Simulation summary

BaNaBr3 (Cmcm, orthorhombic)
functional: r2SCAN
formation energy: -2.23 eV atom⁻¹

Rb6SiH3I5 (P3m1, trigonal)
functional: r2SCAN+rVV10
formation energy: -1.20 eV atom⁻¹

ZrFe5 (F-43m)
functional: r2SCAN
formation energy: -0.12 eV atom⁻¹

CuSbTe2 (R-3m, rhombohedral)
functional: r2SCAN+rVV10
formation energy: -0.07 eV atom⁻¹

MnCo3 (Fm-3m)
functional: r2SCAN
formation energy: -0.10 eV atom⁻¹

Al11O15N (P1, triclinic)
functional: r2SCANh
formation energy: -3.16 eV atom⁻¹

SrNdGaO4 (Cmcm)
functional: r2SCAN
formation energy: -2.95 eV atom⁻¹

diaspore-type GaO2H, NM calculation
functional: r2SCAN+U
formation energy: -1.80 eV atom⁻¹
expt.: GaO2H (Pnma): formation enthalpy = -705.1 kJ/mol (powder, from solubility measurements and heat-capacity entropy)

Au6Pt2Pd19O30 (Immm, orthorhombic)
functional: r2SCAN
formation energy: -0.47 eV atom⁻¹

Rh3In3Ge4 (Im-3m)
functional: r2SCAN
formation energy: -0.40 eV atom⁻¹

Lu2O3 (R-3c, rhombohedral)
functional: r2SCAN
formation energy: -3.82 eV atom⁻¹
expt.: Lu2O3 (cubic, Ia-3): formation enthalpy = -1878.2 kJ/mol, or -3.8932 eV/atom (298 K)

SnRbCsBrCl5 (Imm2, orthorhombic)
functional: r2SCAN
formation energy: -1.71 eV atom⁻¹

Zn2In2RhVO9 (Cm)
functional: HSE06
formation energy: -1.66 eV atom⁻¹

BiPbS3Cl (C2/m, monoclinic)
functional: r2SCAN+rVV10
formation energy: -0.63 eV atom⁻¹

InCa2 (Pnma, orthorhombic)
functional: r2SCAN
formation energy: -0.47 eV atom⁻¹

CdNaPO4 (Pnma, orthorhombic)
functional: r2SCAN+rVV10
formation energy: -2.25 eV atom⁻¹

Ni2Zr3S6 (R3c)
functional: r2SCAN+rVV10
formation energy: -1.51 eV atom⁻¹

Sn16AuBa2 (R-3m, rhombohedral)
functional: r2SCAN
formation energy: -0.21 eV atom⁻¹

Mn2BPN4 (I-4, tetragonal)
functional: r2SCAN
formation energy: -0.74 eV atom⁻¹

Cs2Ge2Te5 (P2_13, cubic)
functional: r2SCAN+rVV10
formation energy: -0.54 eV atom⁻¹

In7Ni9Se4 (R-3m, rhombohedral)
functional: r2SCAN+rVV10
formation energy: -0.31 eV atom⁻¹

GeP2 (Pa-3, cubic)
functional: r2SCAN
formation energy: 0.08 eV atom⁻¹

La6Sr21O26 (I4/mmm, tetragonal)
functional: r2SCAN
formation energy: -2.88 eV atom⁻¹

Li2TiO3 (Fddd)
functional: r2SCAN+U
formation energy: -2.88 eV atom⁻¹
expt.: Li2TiO3 (C2/c): formation enthalpy = -1670 kJ/mol

BaIr2B2 (I4/mmm)
functional: r2SCAN
formation energy: -0.60 eV atom⁻¹

Na5C8S2 (Amm2, orthorhombic), NM calculation
functional: r2SCAN
formation energy: -0.46 eV atom⁻¹

NbHoO3 (Pma2, orthorhombic)
functional: r2SCAN+U
formation energy: -3.44 eV atom⁻¹

LiSr4CeCd4As7 (R3m)
functional: r2SCAN
formation energy: -1.02 eV atom⁻¹

AlBe2Ir5Hf2 (P4/mbm, tetragonal)
functional: r2SCAN
formation energy: -1.02 eV atom⁻¹

LuKO2 (R-3m, rhombohedral)
functional: HSE06
formation energy: -2.82 eV atom⁻¹

Mn3MgN (Pm-3m, cubic)
functional: r2SCAN
formation energy: -0.28 eV atom⁻¹

β-MnO2 (P42/mnm)
functional: HSE06
formation energy: -1.63 eV atom⁻¹
expt.: formation enthalpy = -520 kJ/mol (298 K, Kubaschewski thermochemical tables)